First-principles data

formula, space group, case, method, remark, result, experimental value
ZnCu2GeSe4, #42, -, HSE06 hybrid DFT, -, theoretical E_gap 0.8 eV, ZnCu2GeSe4 (phase not stated): band gap = 1.63 eV (direct)
InPd2Pt, #123, -, PET-OMat-S (machine-learned potential), -, atomic volume 16 Å³/atom, -
VAu2, Cmcm, +3.6% biaxial strain in the (010) plane, vdW-DF2, -, net magnetic moment μ 0.0 μB per atom, -
ZrW3S7Te, #156, -, HSE06+D3(BJ), -, theoretical E_gap 0.0 eV, -
tetragonal tungsten bronze Nb5LaK2O15, #127, (001) in-plane biaxial strain of -1.2%, DFT (PBEsol), -, theoretical E_g (direct) 2.325 eV, -
Ga3CdZn2Sr3Ba3, #44, at the lattice parameters of Ba3Sr3Zn2CdSn3, DFT (PBEsol), -, "near-Fermi-level density of states (DOS, window half-width ≈ 0.4 eV) 0.749 states/eV per atom", -
Mg2CuGaSe4, I-4, at 6 GPa, r2SCAN meta-GGA, -, median optical excitation energy 6.294 eV, -
AlGa5N3As3, #156, -, DFT (PBEsol), -, atomic volume 16 Å³/atom, -
ordered Ge0.9Sn0.1, #82, (001) in-plane biaxial strain of +1.6%, GFN1-xTB (tight binding), -, theoretical E_gap 0.0 eV, "Ge0.9Sn0.1 (alloy, Fd-3m): smallest direct gap = 0.53 eV (film, 59 nm, 82 K, photovoltage spectroscopy)"
SnTi2HfS8, #156, pressure: 1 GPa, r2SCAN+D3(BJ), -, effective mass of electrons 1.02 m₀, -
Sc2ZnGeN4, #121, at the lattice parameters of ZnGa2GeN4, HSE06 hybrid DFT, -, theoretical E_g (direct) 4.583 eV, -
A15 SnV3, -, (111) in-plane biaxial strain of -1%, r2SCAN meta-GGA, "doubtful: the average over energy may be far from the value at the Fermi level itself, and can even change the other way", "near-Fermi-level density of states (DOS, window half-width ≈ 0.2 eV) 1.397 states/eV per atom", -
GaPtNiRu, #216, at the lattice parameters of RuNiPtAl, r2SCAN meta-GGA, -, "near-Fermi-level density of states (DOS, window half-width ≈ 0.2 eV) 0.663 states/eV per atom; mean carrier speed at the Fermi energy 3.327 10⁵ m/s; spin polarisation of the electronic states near the Fermi level -31.42 %; maximum atom-resolved spin moment 1.292 μB", -
Ru3NbO8, #12, pressure: 20 GPa, r2SCAN meta-GGA, -, "near-Fermi-level density of states (DOS, window half-width ≈ 0.4 eV) 0.602 states/eV per atom", -
Cu4NbMg, #216, at the lattice parameters of MgHfCu4, MS0, -, "near-Fermi-level density of states (DOS, window half-width ≈ 0.2 eV) 0.743 states/eV per atom", -
Ta3TeSeS4, -, nanosheet, rSCAN, doubtful, vacuum work function 4.7 eV, -
CoPdAu2In, P3m1, +1% uniaxial strain along [0001], DFT (PBEsol), -, "near-Fermi-level density of states (DOS, window half-width ≈ 0.4 eV) 0.937 states/eV per atom; maximum atom-resolved spin moment 1.869 μB; strain energy E_s 0.848 meV atom⁻¹; stress along the uniaxial loading direction (positive for tension) 1.511 GPa", -
InPd2Hf, #123, (001) in-plane biaxial strain of -0.8%, r2SCAN meta-GGA, -, strain perpendicular to the (001) plane 0.976 %, -
ZnPt6Sb, #123, (001) in-plane biaxial strain of +1.2%, r2SCAN meta-GGA, -, strain perpendicular to the (001) plane -1.555 %, -
InSbSe4, #12, at the lattice parameters of RhSbSe4, HSE06 hybrid DFT, -, theoretical E_gap 0.0 eV, -
Ni4Pt3Co, #44, "(100)-plane biaxial strain: +2%, cell clamped out of plane", HISS, -, net magnetic moment μ 0.8 μB per atom, -
B2SbAs, #8, -, WC, -, theoretical E_gap 0.7 eV, -
Zn4Cd2Se3Te3, #156, -, Stillinger-Weber (force field), -, G_H 25.36 GPa; Hill-averaged Young's modulus 66.51 GPa; C11 97.31 GPa; C12 43.55 GPa; C13 38.09 GPa; C33 95.40 GPa, -
BaAlInPo4, I222, -, DFT (PBEsol), -, median optical excitation energy 3.114 eV, -
ordered CuIn0.5Ga0.5S2, #121, -, DFT (PBEsol), -, energy at which optical absorption first reaches 10 per micrometre 1.688 eV; spectral reflectance at 589 nm 27.12 %; real part of the complex refractive index at 589 nm 2.964; imaginary part of the refractive index at 589 nm 0.744; real part of the complex refractive index at 193 nm 1.962; imaginary part of the refractive index at 193 nm 2.065, -
Pd5Eu, #216, -, r2SCAN meta-GGA, -, atomic volume 18 Å³/atom, -
Li2ZnSiO4, C2/m, -, DFT (PBEsol), -, enthalpy of formation -2.2 eV per atom, -
SrPtCu4, P-6m2, -, DFT (PBEsol), -, enthalpy of formation -0.2 eV per atom, -
ordered Si0.5Ge0.5, #82, -, r2SCAN meta-GGA, -, C13 52.55 GPa; C33 148.7 GPa; C44 76.41 GPa; isotropic Poisson ratio (VRH) 0.200; Vickers hardness (empirical model) 9.572 GPa; polycrystalline P-wave velocity 6.567 km s⁻¹, -
wurtzite MgTe, -, uniaxial [11-20] strain of -4.5%, HSE06 hybrid DFT, -, theoretical E_gap 3.1 eV, "unstrained MgTe (β, wurtzite, P63mc): band gap = 3.49 eV (direct)"
Mn3Co, I4/mmm, -, vdW-DF2, -, "near-Fermi-level density of states (DOS, window half-width ≈ 0.2 eV) 1.443 states/eV per atom", -
ordered HgMnSe0.5Te1.5, #156, -, r2SCAN meta-GGA, -, atomic volume 32 Å³/atom, -